{"compound": "copper germanium telluride", "space_group": "Imm2, no. 44", "system": "uniaxial strain ∥ [001]: -0.75%", "method": "PET-OMat-S (machine-learned potential)", "volume [Å3/atom]": 27.5}
{"compound": "YHSe2", "space_group": "Pmn21, no. 31", "method": "r2SCAN+D3(BJ)", "volume [Å3/atom]": 24.1}
{"compound": "GaBiO4 (gallium bismuth oxide)", "space_group": "Cmmm, no. 65", "method": "PBEsol+D3(BJ)", "volume [Å3/atom]": 11.8}
{"compound": "Cr-Ir compound CrIr3", "space_group": "P2/m, no. 10", "method": "PBEsol", "remark": "not the ground state; doubtful: it relaxed to a cell whose proportions differ from the given one's by over 8%", "volume [Å3/atom]": 13.4}
{"compound": "K2Ga2GeO6", "space_group": "C2/m, no. 12", "system": "under 9 GPa pressure", "method": "HSE06", "volume [Å3/atom]": 11.8}
{"compound": "cubic perovskite strontium metasilicate", "method": "r2SCAN", "volume [Å3/atom]": 9.8, "experimental value": "SrSiO3 (C2/c): volume = 14.92 Å³/atom (293 K, diffraction)"}
{"compound": "cubic antiperovskite Ca3GeO", "system": "under 4 GPa pressure", "method": "SOGGA11", "volume [Å3/atom]": 21.0, "experimental value": "Ca3GeO (Pm-3m) at ambient pressure: volume = 21.14 Å³/atom (diffraction)"}
{"compound": "Pb4MgSe5 (lead magnesium selenide)", "space_group": "R-3m, no. 166", "method": "PBEsol", "volume [Å3/atom]": 26.8}